According to r2SCAN, TaW [Cmme] has an electronic density of states near the Fermi level (within about 0.2 eV) of 0.688 states/eV per atom and a Fermi-surface average of v$_F$ of 5.995 10⁵ m/s.

According to PBEsol, Au$_2$BiGaO$_4$ [P$\bar{3}$m1, #164] has an elastic stiffness c33 of 385.9 GPa, an elastic stiffness c44 of 19.82 GPa, a Poisson's ratio from the Hill-averaged bulk and shear moduli of 0.389, a longitudinal sound velocity v$_l$ (polycrystalline) of 3.828 km/s, a polycrystalline transverse sound velocity of 1.630 km/s and a Debye temperature derived from elastic moduli of 225.2 K.

According to PBE, KFe$_2$As$_2$ [I4/mmm, #139] (remark: doubtful: it includes the strain energy of another functional's geometry) has an E$_f$ of -0.20 eV per atom.

According to GW (G₀W₀@PBE), CdMgSSe [P3m1, #156] has a computed E$_g$ (direct) of 2.544 eV.

According to PBE, a sheet of HfPtSe4 has a mean distance to the closest neighbouring atom of 2.572 Å, a vertical height h between the lowest and highest atoms of 3.300 Å, a cell parameter a of 6.482 Å, a b of 7.233 Å and an avg. NN distance at the Hf site (6 neighbors) of 2.679 Å.

At the PBE level, TaSiC$_2$ [P3m1, #156] (P3m1 order with 12% unlike pairs) shows a ρ$_{calc}$ of 7.808 g/cm³, a mean distance to the closest neighbouring atom of 1.973 Å, a cell parameter a of 3.231 Å and a lattice constant c of 21.93 Å.

At the PET-OMat-S (machine-learned potential) level, BaMgTe$_2$O$_7$ [Ama2, #40] (+1.5% uniaxial strain along [100]) shows a volume per atom of 14.9 A^3/atom. Measurements on unstrained BaMgTe2O7 (Ama2) find a volume of 14.04 Å³/atom (296 K, diffraction).

According to PBEsol, La$_2$Ni$_7$ [R$\bar{3}$m, #166] (+1% biaxial strain in the (0001) plane) has a lattice strain perpendicular to the (0001) planes of -0.855 %.